DFT results

PBEsol+D3 run on Ga2SeTe (space group R3m, #160), isolated sheet, layer number N = 1 finished: computed direct band gap = 1.403 eV [measured: GaTe0.5Se0.5 (alloy, monoclinic, C2/m): band gap = 1.8 eV (nanostructure, photoluminescence)]
HSE06@PBE run on As2Be2Ca (space group P-3m1, #164), (11-20)-oriented surface, 3.9 Å thick finished: computed direct band gap = 2.893 eV
LDA run on potassium tetrachloroaurate (KAuCl4) (space group I4/mcm, #140), (100)-oriented surface, 7.1 Å thick finished: computed direct band gap = 1.603 eV
GGA-PBE run on AlAs5Ga4 (space group I-4, #82), (100)-oriented surface, 13.5 Å thick finished: computed direct band gap = 1.055 eV [measured: Al0.2Ga0.8As (alloy, F-43m): band gap = 1.7 eV (film, host layers of quantum well solar cell)]